C-type lutetium pyrosilicate, [100] axis strained uniaxially by +2.4%
functional: PET-OMat-S (machine-learned potential)
mean atomic volume: 12.8 Å³ per atom
measured: unstrained Lu2Si2O7 (C2/m): volume = 12.51 Å³/atom (293 K, diffraction)

YGa2Al3N6 (P3m1)
functional: PET-OMat-S (machine-learned potential)
mean atomic volume: 12.2 Å³ per atom

TiNi5 (#216)
functional: EAM (force field)
mean atomic volume: 12.2 Å³ per atom

SiGe (#1), pressure: 2.5 GPa
functional: SevenNet-0 (machine-learned potential)
remark: doubtful
mean atomic volume: 19.8 Å³ per atom

Ga2AlAs3 (#8)
functional: GFN1-xTB (tight binding)
mean atomic volume: 23.2 Å³ per atom

Co11Zn6B6 (#47)
functional: PBE
mean atomic volume: 10.0 Å³ per atom

InAl2P3 (#156), biaxially strained by -1.2% in the (0001) plane
functional: PBEsol
mean atomic volume: 21.6 Å³ per atom

LiPt2CrO4 (#129)
functional: PBE+U
mean atomic volume: 12.8 Å³ per atom

PtSSe (#156)
functional: PBE+D3(BJ)
mean atomic volume: 18.4 Å³ per atom

MoReTe4 (#187)
functional: rVV10
mean atomic volume: 26.8 Å³ per atom

Ge2Sb2S5 (#8)
functional: PBE
mean atomic volume: 25.0 Å³ per atom

InNaO (#123), biaxially strained by +2% in the (001) plane
functional: rVV10
mean atomic volume: 18.0 Å³ per atom

TlPbClI2 (#123), pressure: 1.5 GPa
functional: PET-MAD-S 1.6 (machine-learned potential)
mean atomic volume: 41.3 Å³ per atom

NbVO5 (#8)
functional: MACE-MPA-0 (machine-learned potential)
mean atomic volume: 13.7 Å³ per atom

full-Heusler Co2FeIn
functional: CHGNet 0.3.0 (machine-learned potential)
mean atomic volume: 13.4 Å³ per atom
measured: volume = 11.67 Å³/atom (diffraction)

Ba2MgCl4I2 (#139), pressure: 1 GPa
functional: PBE
mean atomic volume: 37.4 Å³ per atom